GGA-PBEsol gives monoclinic Ca$_{2}$Ag$_{7}$AuP$_{4}$ (calcium silver gold phosphide) (Pm) (-2.4% biaxial strain in the (001) plane) a volume of 17.5 Å³/atom. SevenNet-0 (machine-learned potential) gives rhombohedral LaScRu$_{2}$O$_{6}$ (lanthanum scandium ruthenium oxide) (R3) (remark: doubtful: it relaxed to a cell whose proportions differ from the given one's by over 8%) a volume of 12.3 Å³/atom. GGA-PBEsol predicts that TaCu3Al (Cmcm) has a volume of 13.2 Å³/atom. r²SCAN predicts that orthorhombic MgZnGa$_{2}$Al$_{2}$O$_{8}$ (Imm2) (-1% biaxial strain in the (001) plane) has a volume of 9.8 Å³/atom. GGA-PBEsol predicts that rock-salt RbF (Fm$\bar{3}$m) has a volume of 22.0 Å³/atom. In experiments on RbF (Fm-3m), the volume is 22.43 Å³/atom (diffraction). GGA-PBEsol gives orthorhombic In$_{3}$As$_{2}$Sb (Immm) (+1% biaxial strain in the (001) plane) a volume of 24.5 Å³/atom. MACE-MPA-0 (machine-learned potential) gives orthorhombic MoRuCo intermetallic (Amm2) (+0.5% biaxial strain in the (001) plane) a volume of 13.5 Å³/atom. rigid-ion Morse (force field) gives Sr3CaO4 (Pm-3m) a volume of 16.2 Å³/atom. GGA-PBEsol predicts that monoclinic VMo$_{2}$ intermetallic (P2$_{1}$/m) has a volume of 14.6 Å³/atom. GGA-PBEsol gives orthorhombic Ba$_{2}$Mg$_{4}$CoPt intermetallic (Amm2) (Amm2 order with 67% unlike pairs) a volume of 25.2 Å³/atom. r²SCAN gives tetragonal Sn$_{4}$GeTe$_{5}$ (I4) (+3% biaxial strain in the (001) plane) a volume of 33.5 Å³/atom. SevenNet-0 (machine-learned potential) gives orthorhombic Co$_{2}$Ni$_{3}$Al$_{3}$ intermetallic (Amm2) (at 5 GPa) (remark: doubtful: it relaxed to a cell whose proportions differ from the given one's by over 8%) a volume of 11.3 Å³/atom. CHGNet 0.3.0+D3(BJ) (machine-learned potential) predicts that CO2 (Pbcn) has a volume of 15.9 Å³/atom. In the lab, CO2 (Pa-3) shows a volume of 14.82 Å³/atom (150 K, diffraction). PET-OMat-S (machine-learned potential) gives tetragonal Ta$_{5}$W$_{4}$Ru intermetallic (P4/mmm) a volume of 16.9 Å³/atom. r²SCAN gives orthorhombic Zn$_{2}$PtO$_{4}$ (zinc platinum oxide) (Cmmm) a volume of 11.5 Å³/atom. r²SCAN predicts that rhombohedral Zr$_{2}$Mo$_{2}$CrC$_{5}$ (zirconium molybdenum chromium carbide) (R3m) (-1% uniaxial strain along [0001]) has a volume of 11.0 Å³/atom. r²SCAN gives trigonal In$_{3}$Y$_{4}$BN$_{8}$ (P3m1) (at 10 GPa) a volume of 14.9 Å³/atom. HSE06 gives orthorhombic NiAgCu$_{6}$ intermetallic (Pmm2) a volume of 12.6 Å³/atom. r2SCAN+D3(BJ) gives monoclinic InGa$_{5}$Te$_{3}$Se$_{3}$ (Cm) (at 1.5 GPa) a volume of 26.9 Å³/atom. HSE06 predicts that tetragonal Zn$_{4}$SSePo$_{2}$ (I$\bar{4}$2m) (+2% uniaxial strain along [110]) has a volume of 26.6 Å³/atom. PET-MAD-S 1.6 (machine-learned potential) predicts that hexagonal La$_{3}$RhCd$_{3}$Sn$_{2}$ intermetallic (P$\bar{6}$2m) has a volume of 26.4 Å³/atom. PET-OMAD-S (machine-learned potential) gives orthorhombic SnPbGe$_{4}$Si$_{10}$ (Amm2) (-0.75% biaxial strain in the (010) plane) a volume of 22.2 Å³/atom. GGA-PBEsol gives rhombohedral Zn$_{7}$Se$_{6}$Te (R3m) a volume of 23.2 Å³/atom. r²SCAN gives rhombohedral Cd$_{2}$Be$_{5}$S$_{7}$ (cadmium beryllium sulfide) (R3m) a volume of 17.2 Å³/atom.